DFT results

Crystal & Symmetry & System & Functional & Remark & Result & lab value \\
\hline
cubic Ta$_{2}$MoGa & Fm$\bar{3}$m & - & PBEsol & doubtful & total density of states (TDOS) at E$_{F}$ 1.422 states/eV per atom & - \\
trigonal ScCu$_{2}$GaO$_{4}$ & P312 & +3% biaxial strain in the (0001) plane & PBEsol & - & conduction-band effective mass 0.62 m0 & - \\
orthorhombic RbAuSe & Cmcm & +0.8% biaxial strain in the (100) plane & PBEsol & - & unit-cell parameter a 6.758 Å; lattice parameter b 8.425 Å; c lattice constant 6.846 Å; calculated density 6.158 g/cm3; mean NN distance 2.758 Å; shortest center-to-vertex distance in the Se coordination polyhedron 2.424 Å & RbAuSe (Cmcm): a = 6.782, b = 8.332, c = 6.744 Å (diffraction, on the paper's own axes) \\
WSSe & - & ultrathin sheet, +1.6% biaxial strain in its plane & HSE06@PBE & - & calculated bandgap energy 1.85 eV & - \\
PbSb2O6-type CaSb2O6 & P-31m & +1.5% uniaxial strain along [1-100] & PBEsol & - & V/N 13.5 Å^3/atom & unstrained CaSb2O6 (P-31m): volume = 13.27 Å³/atom (294 K, diffraction) \\
rhombohedral In$_{3}$GaSb$_{4}$ & R3m & - & PET-OMAD-S (machine-learned potential) & - & polycrystalline shear modulus in the Voigt-Reuss-Hill approximation 21.02 GPa; polycrystalline Young's modulus (Hill) 54.08 GPa; elastic modulus C$_{11}$ 73.69 GPa; elastic modulus C$_{12}$ 26.87 GPa; elastic modulus C$_{13}$ 24.53 GPa; elastic modulus C$_{33}$ 80.39 GPa & - \\
cubic strontium titanium oxide & - & -0.8% uniaxial strain along [111] & PET-OMAD-S (machine-learned potential) & - & E$_{strained}$ − E$_{unstrained}$ 0.648 meV per atom; σ (uniaxial, tension positive) -2.216 GPa & - \\
GeTiO3 & Pm-3m & - & PBE & without LO-TO splitting & top zone-centre optical mode 543 1/cm & - \\
Pb4Hg4S7Se & Cm & - & revTPSS & - & calculated lowest direct bandgap 1.194 eV & - \\
trigonal MgZnO$_{2}$ & P3m1 & -2% biaxial strain in the (0001) plane & GW (G0W0@PBE) & - & calculated bandgap energy 3.46 eV & Mg0.5Zn0.5O (alloy): band gap = 4.5 eV (film) \\
trigonal Cu$_{2}$CdSiO$_{4}$ & P$\bar{3}$m1 & on the lattice of Cu2ZnSiO4 & optB88-vdW & - & average DOS within approximately ±0.2 eV of the Fermi level 0.336 states/eV per atom & - \\
tetragonal BaSrF$_{4}$ & P4/nmm & - & PBEsol & - & unit-cell parameter a 4.196 Å; c lattice constant 11.97 Å; calculated density 4.741 g/cm3; mean NN distance 2.562 Å; shortest center-to-vertex distance in the Sr coordination polyhedron 2.527 Å; distance from strontium to the furthest atom in its first coordination sphere 2.532 Å & - \\
rhombohedral LiHgAs$_{3}$O$_{6}$ & R3 & - & PBEsol & - & formation energy per atom -1.16 eV/atom & - \\
orthorhombic tridymite (silicon dioxide) & C222$_{1}$ & - & PBEsol & doubtful & direction-averaged hole mass m$_{h}$ (harmonic mean) 2.422 m0 & - \\
Be5Zr & P6/mmm & - & PET-OMAD-S (machine-learned potential) & - & polycrystalline shear modulus in the Voigt-Reuss-Hill approximation 97.88 GPa; polycrystalline Young's modulus (Hill) 228.0 GPa; elastic modulus C$_{11}$ 211.0 GPa; elastic modulus C$_{12}$ 86.55 GPa; elastic modulus C$_{13}$ 40.98 GPa; elastic modulus C$_{33}$ 260.0 GPa & - \\
diamond cubic silicon & Fd$\bar{3}$m & - & PET-OMAD-S (machine-learned potential) & - & V/N 20.1 Å^3/atom & volume = 20.02 Å³/atom (300 K, diffraction) \\